{"compound": "trigonal CdHfN2", "space_group": "P3m1, trigonal", "method": "PBEsol", "direction-averaged hole mass m_h (harmonic mean) [m0]": 0.357, "G_H [GPa]": 63.16, "Hill-averaged Young's modulus [GPa]": 170.0, "single-crystal elastic constant C11 [GPa]": 331.9, "single-crystal elastic constant C12 [GPa]": 113.8}
{"compound": "trigonal Cd5MgS5Te", "space_group": "P3m1, trigonal", "method": "M08-HX", "calculated band gap E_g [eV]": 2.90}
{"compound": "AuCu2Li", "space_group": "I-4m2", "system": "+0.8% biaxial strain in the (110) plane", "method": "r²SCAN", "calculated band gap E_g [eV]": 0.00}
{"compound": "tetragonal Cr2FePt9", "space_group": "P4/mmm, tetragonal", "method": "PBEsol", "density of states within about 0.4 eV of the Fermi energy [states/eV per atom]": 1.109, "spin polarization around the Fermi energy [%]": 26.85, "G_H [GPa]": 108.6, "Hill-averaged Young's modulus [GPa]": 286.2, "single-crystal elastic constant C11 [GPa]": 371.6, "single-crystal elastic constant C12 [GPa]": 205.2}
{"compound": "C2N2Se", "space_group": "Cmce", "measured": "C2N2Se (Pbca): volume 20.38 Å³/atom (diffraction)", "method": "HSE06+D3", "volume per atom [Å3/atom]": 21.3}
{"compound": "triclinic C10H12N4O5Se", "space_group": "P1, triclinic", "method": "mBJ", "remark": "doubtful", "conduction-band effective mass [m0]": 8.89}
{"compound": "trigonal TaNbCo4", "space_group": "P-3m1, trigonal", "method": "AM05", "total magnetic moment per atom [Bohr magnetons per atom]": 0.12}
{"compound": "tetragonal AgZn5", "space_group": "P4/mmm, tetragonal", "method": "WC", "density of states within about 0.2 eV of the Fermi energy [states/eV per atom]": 0.271}
{"compound": "orthorhombic TiPt3Li2", "space_group": "Cmmm, orthorhombic", "method": "PET-OMAD-S (machine-learned potential)", "lowest ω_opt(Γ) (< 0 if imaginary) [cm^-1]": 88.81}
{"compound": "monoclinic CsRbNa2Cd2O4", "space_group": "C2, monoclinic", "system": "biaxial ε_∥ = -2.4%, (001) plane", "method": "HSE06", "calculated band gap E_g [eV]": 2.68}
{"compound": "triclinic C2F6Hg2O6S2", "space_group": "P-1, triclinic", "system": "under 1.5 GPa", "method": "SevenNet-0+D3(BJ) (machine-learned potential)", "lowest ω_opt(Γ) (< 0 if imaginary) [cm^-1]": 31.82}
{"compound": "monoclinic Cs2PdIClBr2", "space_group": "Pm, monoclinic", "method": "PET-OMat-S (machine-learned potential)", "remark": "without LO-TO splitting", "ω_max(Γ) [cm^-1]": 280}
{"compound": "rhombohedral Ge3Si13", "space_group": "R3m, rhombohedral", "method": "PET-OMat-S (machine-learned potential)", "volume per atom [Å3/atom]": 20.9}
{"compound": "Mg6Co2Ag", "space_group": "P-3m1", "method": "LDA", "density of states within about 0.2 eV of the Fermi energy [states/eV per atom]": 0.684, "spin polarization around the Fermi energy [%]": -9.11, "highest spin moment of any atom [Bohr magnetons]": 0.425}
{"compound": "monoclinic C3Br3N3", "space_group": "C2/c, monoclinic", "system": "at the lattice parameters of C3Cl3N3", "method": "LDA", "conduction-band effective mass [m0]": 1.53}
{"compound": "rhombohedral Sn4GeS4Se", "space_group": "R3m, rhombohedral", "method": "r²SCAN", "direction-averaged hole mass m_h (harmonic mean) [m0]": 0.267}
{"compound": "SmAgAuGa2", "space_group": "P4/nmm", "method": "SevenNet-0 (machine-learned potential)", "single-crystal elastic constant C11 [GPa]": 84.61, "single-crystal elastic constant C12 [GPa]": 71.08, "single-crystal elastic constant C13 [GPa]": 81.11, "single-crystal elastic constant C33 [GPa]": 106.8, "single-crystal elastic constant C44 [GPa]": -4.26}
{"compound": "monoclinic In3GaN2Sb2", "space_group": "Pm, monoclinic", "method": "PBEsol", "density of states within about 0.2 eV of the Fermi energy [states/eV per atom]": 0.223}
{"compound": "tetragonal Ba3CaAg4Se2Te2F4", "space_group": "I4mm, tetragonal", "system": "biaxial ε_∥ = +1.6%, (001) plane", "method": "HSE06", "volume per atom [Å3/atom]": 23.3}
{"compound": "monoclinic Y2FeCoGe4", "space_group": "C2, monoclinic", "system": "C2 ordering", "method": "r²SCAN", "ΔH_f [eV atom⁻¹]": -0.50}
{"compound": "tetragonal Fe5WSi4", "space_group": "P4/mmm, tetragonal", "method": "PET-OMat-S (machine-learned potential)", "volume per atom [Å3/atom]": 11.0}
{"compound": "rhombohedral Be2Zn5S7", "space_group": "R3m, rhombohedral", "system": "biaxial ε_∥ = +3%, (0001) plane", "method": "PET-MAD-S 1.6 (machine-learned potential)", "total energy per atom referenced to zero strain [meV atom⁻¹]": 15.96, "mean biaxial stress (tension positive) [GPa]": 4.490}
{"compound": "orthorhombic Ag2CdSnS4", "space_group": "Ama2, orthorhombic", "system": "at the lattice parameters of Ag2ZnSnS4", "method": "PBEsol+D3", "calculated band gap E_g [eV]": 0.24}
{"compound": "BaYb2NiO5", "space_group": "Immm", "system": "-0.75% uniaxial strain along [001]", "method": "r²SCAN", "remark": "4f levels left out", "calculated band gap E_g [eV]": 1.46}
{"compound": "CdSnSeTe", "system": "two-dimensional crystal, isotropic in-plane strain of +2%", "method": "PBEsol", "total energy per atom referenced to zero strain [meV atom⁻¹]": 4.030, "average in-plane stress (tensile positive) [N/m]": 0.920}
{"compound": "monoclinic HgPbZn2S3Se", "space_group": "Cm, monoclinic", "method": "r²SCAN+rVV10", "ΔH_f [eV atom⁻¹]": -0.60}
{"compound": "rhombohedral LiScTi2O6", "space_group": "R3, rhombohedral", "method": "SevenNet-l3i5 (machine-learned potential)", "ΔH_f [eV atom⁻¹]": -3.03}
{"compound": "orthorhombic Ti5Ir", "space_group": "Cmmm, orthorhombic", "method": "MS-B86bl", "remark": "doubtful: it includes the strain energy of another functional's geometry", "ΔH_f [eV atom⁻¹]": -0.33}
{"compound": "tetragonal Mn2FeSn", "space_group": "P4/mmm, tetragonal", "measured": "Mn2FeSn (alloy, P63/mmc): saturation moment per atom 1.045 μB (5 K, neutron powder diffraction)", "method": "PBEsol+SOC", "total magnetic moment per atom [Bohr magnetons per atom]": 1.53}
{"compound": "monoclinic SbOCl3", "space_group": "C2/m, monoclinic", "method": "HSE06+D3(BJ)", "calculated band gap E_g [eV]": 2.85}
{"compound": "tetragonal Rb2Sc2P2S", "space_group": "I4/mmm, tetragonal", "method": "PET-MAD-S 1.6 (machine-learned potential)", "ΔH_f [eV atom⁻¹]": -1.17}
{"compound": "cubic Co7Al", "space_group": "Fm-3m, cubic", "method": "AM05", "total magnetic moment per atom [Bohr magnetons per atom]": 1.32}